Zn2AuMn3 in P-3m1 / SevenNet-l3i5 (machine-learned potential) / bulk elastic modulus: 110 GPa
La4Mn3FeSi4 in Pmm2 / LAK / magnetic moment per atom: 0.8 μ_B/atom
ScInN2 in P4/mmm / PBE (remark: doubtful) / hole effective mass mh* harmonically averaged over directions: 0.518 m0
Sb2Se2Te, sheet / PBE (remark: without LO-TO splitting) / highest phonon wavenumber at q = 0 (without LO–TO splitting): 190 cm-1
infinite-layer CuCaO2 / PBEsol / density of states within about 0.2 eV of the Fermi energy: 0.174 states/eV per atom / average vF: 6.730 10⁵ m/s
VTa2MoO8 in Cm, +1% equibiaxial strain in (001) / PBE / longest center-to-vertex distance in the Mo coordination polyhedron: 1.792 Å / out-of-plane strain normal to (001): -1.201 %
AuPdSb8 in C222 / PET-OMAD-S (machine-learned potential) / V/N: 25 Å^3/atom
wurtzite MgO in P63mc, +0.75% biaxial strain in the (0001) plane / rigid-ion Morse (force field) / E_strain: 0.306 meV per atom / average in-plane normal stress (+ tensile, − compressive): 0.458 GPa
PbSrRb2Br6 in P21/c, ε = -3.6% along [100], all other strain components zero / PBE / theoretical direct gap Eg,dir: 2.589 eV
ZnMg2O3 in P-3m1, under biaxial strain of +1.5% in the (0001) plane, other dimensions fixed / HSE06@PBE / theoretical band gap: 4.8 eV
Cd2SrAs2 in P-3m1, +3% [1-100] uniaxial strain / r2SCANh / theoretical direct gap Eg,dir: 1.081 eV
Ti2SnBaO6 in P4/mmm / SevenNet-l3i5 (machine-learned potential) / ΔHf: -2.6 eV/atom
InScYN3 in I4mm, -1% equibiaxial strain in (100) / PET-OMAD-S (machine-learned potential) / lowest ω_opt(Γ) (< 0 if imaginary): 113.4 cm-1
epsilon-indium sulphide / PBE0 / theoretical band gap: 1.9 eV [measured: In2S3 (I41/amd): band gap 2.12 eV (powder, optical characterisation)]
Ag3Co3Sb2 in P4mm / PBE / magnetic moment per atom: 0.5 μ_B/atom
Al4TeSeS2 in P3m1 / PET-MAD-S 1.6+D3(BJ) (machine-learned potential) / C44: 9.03 GPa
h-boron nitride in P63/mmc, under 1 GPa / GW (G0W0@PBE) / theoretical direct gap Eg,dir: 4.974 eV [measured: BN (hexagonal (h-BN), P63/mmc): smallest direct gap 6.45 eV (film, doped, 300 K, photocurrent excitation spectroscopy)]
Nb3Ti in P2/m / MACE-MPA-0 (machine-learned potential) (remark: without LO-TO splitting) / highest phonon wavenumber at q = 0 (without LO–TO splitting): 170 cm-1
Mn2Sr2O5 in Pbam, AFM, alternating (100) planes / PBE0 / theoretical direct gap Eg,dir: 3.342 eV / largest on-site spin moment: 3.551 μB [measured: Mn2Sr2O5 (Pbam): ordered moment 3.44 μB (for Mn, 20 K, neutron powder diffraction)]
InGa3P4 in P3m1 / PBE0@PBE / theoretical direct gap Eg,dir: 2.377 eV
SnSiO4 in I41md / PBEsol / electron effective mass m*: 0.28 m0
ilmenite sodium metaantimonate in R-3, -1.2% equibiaxial strain in (0001) / PBE (remark: without LO-TO splitting) / highest phonon wavenumber at q = 0 (without LO–TO splitting): 637 cm-1
Sn8AuPd in C222, -1.5% equibiaxial strain in (001) / PBEsol / V/N: 24 Å^3/atom
CaH4ZnO4, two-dimensional crystal, ε_biax = +0.5% in plane / HSE06@PBE / ionisation energy: 6.0 eV